Calculated properties

Calculations on rock salt hafnium nitride with RPBE (remark: without LO-TO splitting) yield a highest phonon wavenumber at q = 0 (without LO–TO splitting) of 474 1/cm.

With DFT-PBE, we obtain for GaCuPCl (R3m, no. 160) (remark: without LO-TO splitting) a highest phonon wavenumber at q = 0 (without LO–TO splitting) of 385 1/cm.

With DFT-PBEsol, we obtain for ZnMgSSe (P3m1, no. 156) (+1.2% (0001) biaxial strain) (remark: without LO-TO splitting) a highest phonon wavenumber at q = 0 (without LO–TO splitting) of 342 1/cm.

With MACE-MPA-0 (machine-learned potential), we obtain for CdPbSe2O6 (Pm, no. 6) (remark: without LO-TO splitting) a highest phonon wavenumber at q = 0 (without LO–TO splitting) of 754 1/cm.

Calculations on Sn2ZnNi (P-3m1, no. 164) (at p = 7.5 GPa) with DFT (LDA) (remark: without LO-TO splitting) yield a highest phonon wavenumber at q = 0 (without LO–TO splitting) of 281 1/cm.

With DFT (r2SCAN), we obtain for half-Heusler MgNiBi (F-43m) (remark: without LO-TO splitting) a highest phonon wavenumber at q = 0 (without LO–TO splitting) of 227 1/cm.

Calculations on Al2NP (P3m1, no. 156) (at p = 5 GPa) with PBE+D3 (remark: without LO-TO splitting) yield a highest phonon wavenumber at q = 0 (without LO–TO splitting) of 670 1/cm.

With DFT-PBEsol, we obtain for aluminum antimonide (remark: without LO-TO splitting) a highest phonon wavenumber at q = 0 (without LO–TO splitting) of 311 1/cm. When AlSb (F-43m) is measured, the highest zone-centre phonon is 319 cm⁻¹ (infrared reststrahlen reflectivity).

Calculations on CuInHf2O6 (P4/mmm) with SevenNet-l3i5 (machine-learned potential) (remark: without LO-TO splitting) yield a highest phonon wavenumber at q = 0 (without LO–TO splitting) of 753 1/cm.

Calculations on magnesium germanium nitride (R3m, no. 160) (-1.6% (0001) biaxial strain) with DFT (r2SCAN) (remark: without LO-TO splitting) yield a highest phonon wavenumber at q = 0 (without LO–TO splitting) of 853 1/cm.

Calculations on tantalum nitride (P63/mmc, no. 194) with rev-vdW-DF2 (remark: without LO-TO splitting) yield a highest phonon wavenumber at q = 0 (without LO–TO splitting) of 666 1/cm.

Calculations on BiBaO2Cl (Cmcm, no. 63) ((001) in-plane biaxial strain of +2%, no out-of-plane cell relaxation) with PET-OMat-S (machine-learned potential) (remark: without LO-TO splitting) yield a highest phonon wavenumber at q = 0 (without LO–TO splitting) of 536 1/cm.

Calculations on SnSi3O8 (Fmm2) with MACE-MPA-0 (machine-learned potential) (remark: without LO-TO splitting) yield a highest phonon wavenumber at q = 0 (without LO–TO splitting) of 1154 1/cm.

With DFT (LDA), we obtain for Cd2SSe (P3m1, no. 156) (remark: without LO-TO splitting) a highest phonon wavenumber at q = 0 (without LO–TO splitting) of 273 1/cm.

With DFT-PBEsol, we obtain for samarium monosulfide (Fm-3m, no. 225) (remark: without LO-TO splitting) a highest phonon wavenumber at q = 0 (without LO–TO splitting) of 239 1/cm. When SmS (Fm-3m) is measured, the highest zone-centre phonon is 185.5 cm⁻¹ (black (divalent) phase, single crystal, 295 K, infrared reflectivity).

With DFT-PBE, we obtain for SiGe (Cm, no. 8) (+1.6% (010) biaxial strain) (remark: without LO-TO splitting) a highest phonon wavenumber at q = 0 (without LO–TO splitting) of 454 1/cm. When Si0.5Ge0.5 (diamond-type random alloy, Fd-3m) is measured, the highest zone-centre phonon is 490 cm⁻¹ (film, 300 K, Raman scattering).

With PET-OMat-S (machine-learned potential), we obtain for titanium nitride (-0.75% (001) biaxial strain) (remark: without LO-TO splitting) a highest phonon wavenumber at q = 0 (without LO–TO splitting) of 508 1/cm.

With rigid-ion Morse (force field), we obtain for BaSrTi2O6 (Amm2) (-2.4% biaxial strain in the (001) plane) (remark: doubtful; without LO-TO splitting) a highest phonon wavenumber at q = 0 (without LO–TO splitting) of 742 1/cm.

With PET-OMAD-S (machine-learned potential), we obtain for HfTiCN (P4/mmm, no. 123) (-1.6% uniaxial strain parallel to [001]) (remark: without LO-TO splitting) a highest phonon wavenumber at q = 0 (without LO–TO splitting) of 645 1/cm.

Calculations on lutetium (P63/mmc, no. 194) (-2.25% [0001] uniaxial strain, lateral dimensions fixed) with PET-OMAD-S (machine-learned potential) (remark: without LO-TO splitting) yield a highest phonon wavenumber at q = 0 (without LO–TO splitting) of 122 1/cm.

Calculations on an isolated sheet of tungsten disulfide with rSCAN (remark: without LO-TO splitting) yield a highest phonon wavenumber at q = 0 (without LO–TO splitting) of 439 1/cm.

Calculations on Co4PdPt (R-3m, no. 166) with PET-OMat-S (machine-learned potential) (remark: without LO-TO splitting) yield a highest phonon wavenumber at q = 0 (without LO–TO splitting) of 271 1/cm.

With MACE-MPA-0+D3(BJ) (machine-learned potential), we obtain for Al2ScLaO6 (R32, no. 155) (remark: without LO-TO splitting) a highest phonon wavenumber at q = 0 (without LO–TO splitting) of 761 1/cm.

With DFT (r2SCAN), we obtain for BaCaZr2O6 (Amm2) (remark: without LO-TO splitting) a highest phonon wavenumber at q = 0 (without LO–TO splitting) of 772 1/cm.